Computed values

LaAgZnAs2 in P3m1, No. 156, +1.8% shear, axes [1-100] and [0001] | GGA-PBEsol | lowest Γ-point phonon frequency excluding acoustic modes (imaginary reported as negative) 53.88 cm⁻¹
marcasite-type RuP2 in Pnnm, at 12 GPa | GGA-PBEsol | a 5.043 angstrom | b 5.792 angstrom | unit cell dimension c 2.797 angstrom | mass per unit volume 6.626 g/cm3 | mean nearest-neighbour distance 2.234 angstrom | minimum distance from Ru to its nearest neighbors 2.299 angstrom [observed: RuP2 (Pnnm): a = 5.117, b = 5.891, c = 2.871 Å (diffraction, on the paper's own axes); RuP2 (loellingite, Pnnm) at ambient pressure: density 6.256 g/cm³ (298 K)]
Al3AsS3 in R3m, No. 160 | GGA-PBEsol | formation energy per atom -0.1 eV/atom
beta-caesium chloride | DFT-LDA | calculated min. direct gap 4.863 eV [observed: CsCl (CsCl type, Pm-3m): band gap 8.3 eV (mostly low-temperature values)]